Simulation summary

PET-MAD-S 1.6 (machine-learned potential) predicts that Zr2Ti2NbWN6 in #156 (superlattice with 1/1 periodicity) has a bulk modulus K of 231 GPa. MACE-MPA-0 (machine-learned potential) gives LiAgTa2O6 in R-3 (2 + 2 superlattice) a bulk modulus K of 146 GPa. DFT (PBE) gives SrH2 in Fm-3m a bulk modulus K of 36 GPa. In experiments on SrH2 (P63/mmc), the bulk modulus is 42.4 GPa (extrapolated to zero pressure from above about 7 GPa, at room temperature, by x-ray diffraction under compression, on a powder). PET-MAD-S 1.6+D3(BJ) (machine-learned potential) predicts that ordered Sn0.5Ge0.5S1.5Se0.5 in #156 (superlattice with 1/1 periodicity) has a bulk modulus K of 37 GPa.